DFT results

Na2AgBi in Cmcm
functional: DSH
calculated smallest direct gap: 0.933 eV

InAl2NAs2 in P3m1, -1.5% biaxial strain in the (0001) plane
functional: r2SCAN
volume: 20 Å³ per atom

La4Mg3Ga in R-3m, -1.5% uniaxial strain along [1-100]
functional: PBEsol
remark: without LO-TO splitting
highest zone-center phonon: 215 cm⁻¹

Ga5C3N in P6_3mc, at the lattice parameters of Al5C3N
functional: PBEsol
lowest optical phonon at the zone centre (negative if imaginary): 50.01 cm⁻¹

Zn4InGaO7 in P63/mmc, -3.6% biaxial strain in the (11-20) plane
functional: r2SCAN
energy relative to the unstrained cell: 20.86 meV/atom
mean in-plane stress, positive in tension: -7.566 GPa

Au (gold) in Im-3m
functional: MACE-MPA-0 (machine-learned potential)
volume: 18 Å³ per atom
observed: Au (Fm-3m): volume = 16.88 Å³/atom (293 K, diffraction)

Ti2WNi in P4/mmm
functional: MS0
density of states within about 0.2 eV of the Fermi level: 0.882 states/eV per atom
mean Fermi velocity: 3.472 10⁵ m/s

Ca2La2AlGa3Si4 in Cm
functional: HSE06
volume: 22 Å³ per atom

In4Br3Cl in Cm
functional: SevenNet-l3i5 (machine-learned potential)
transverse speed of sound in a polycrystal: 0.871 km/s
elastic Debye temperature: 89.36 K

Sn2Si in Imma
functional: HSE06
calculated band gap: 0.0 eV

LaY2NC2 in P-3m1, +1% biaxial strain in the (0001) plane
functional: HSE06
calculated band gap: 0.0 eV

EuMg2Au in Cmcm
functional: HSEsol
remark: without LO-TO splitting
highest zone-center phonon: 234 cm⁻¹

CuInBi in P6_3mc
functional: optB88-vdW
remark: without LO-TO splitting
highest zone-center phonon: 139 cm⁻¹

zinc blende gallium monophosphide
functional: optB88-vdW
volume: 21 Å³ per atom
observed: volume = 20.24 Å³/atom (diffraction)

Mg2CoSn in P6_3/mmc, [11-20] axis strained uniaxially by +1%
functional: SevenNet-0 (machine-learned potential)
energy relative to the unstrained cell: 0.360 meV/atom
uniaxial stress, positive in tension: 0.603 GPa

ZnBi2ZrO6 in R3
functional: r2SCAN+D3(BJ)-ATM
static dielectric constant: 37